First-principles data

r2SCAN predicts that ordered CaRhSi0.5Ge0.5N (P2_1/m) (2 + 2 superlattice) has an average volume per atom of 16.1 Å^3/atom. PET-OMat-S (machine-learned potential) predicts that Mg2Pt2AlGa (P-3m1) (2 + 2 superlattice) has an average volume per atom of 16.5 Å^3/atom. PET-OMat-S (machine-learned potential) gives Hf4Au2AlIn (P4/nmm) (2 + 2 superlattice) an average volume per atom of 19.6 Å^3/atom. PET-OMAD-S (machine-learned potential) predicts that Y3PSbAs (Pmmn) (2 + 2 superlattice) has an average volume per atom of 24.7 Å^3/atom. PET-OMat-S (machine-learned potential) gives CoRu2Sb (P4/mmm) (remark: not the ground state) an average volume per atom of 14.8 Å^3/atom. HSE12s gives AlNi2 (I4/mcm) an average volume per atom of 11.8 Å^3/atom. r2SCAN gives ordered Mo0.5W0.5N2 (P-6m2) (1 + 1 superlattice) an average volume per atom of 9.5 Å^3/atom. TPSSh gives GeS2 (I-42d) an average volume per atom of 23.5 Å^3/atom. Experimentally, it has a volume of 22.88 Å³/atom (diffraction). PBEsol gives ordered TiNiSi0.5Ge0.5 (Pmc2_1) (4 + 4 superlattice) an average volume per atom of 13.1 Å^3/atom. HSE06 gives CdCrHf2 (P4/mmm) an average volume per atom of 19.1 Å^3/atom. r2SCAN predicts that S3Sr (Aea2) has an average volume per atom of 25.2 Å^3/atom. MACE-MPA-0 (machine-learned potential) predicts that ordered TiSi0.5Ge0.5 (Pmc2_1) (1 + 1 superlattice) has an average volume per atom of 15.4 Å^3/atom.